First-principles data

Within PBEsol, GaAl2As3 in P3m1 is found to have a V/N of 22.9 Å^3/atom.
zinc-blende AlP in F-43m (+1.5% biaxial strain in the (001) plane) was studied in PET-OMAD-S (machine-learned potential), where its V/N equals 20.7 Å^3/atom.
Within PBEsol, ordered Sc₀.₂₅In₀.₅Ga₀.₂₅N in R-3m is found to have a V/N of 11.4 Å^3/atom.
Hf₄CN₃ in Pm-3m was studied in LAK, where its V/N equals 12.0 Å^3/atom.
rock-salt LiBr (at 15 GPa) was studied in PET-OMAD-S (machine-learned potential), where its V/N equals 15.0 Å^3/atom. In the lab, LiBr (Fm-3m) at ambient pressure shows a volume of 20.81 Å³/atom (diffraction).
rock-salt BaSe (under uniaxial strain of -3% in the [111] direction) was studied in PET-OMat-S (machine-learned potential), where its V/N equals 37.0 Å^3/atom. Measurements on unstrained BaSe (Fm-3m) find a volume of 35.94 Å³/atom (diffraction).
Within LDA, Ba in Im-3m (under uniaxial strain of +2.4% in the [111] direction) is found to have a V/N of 50.7 Å^3/atom. When unstrained Ba (Im-3m) is measured, the volume is 62.50 Å³/atom (5 K, diffraction).
Within PBEsol, NbTa₂CN₂ in P-6m2 is found to have a V/N of 10.8 Å^3/atom.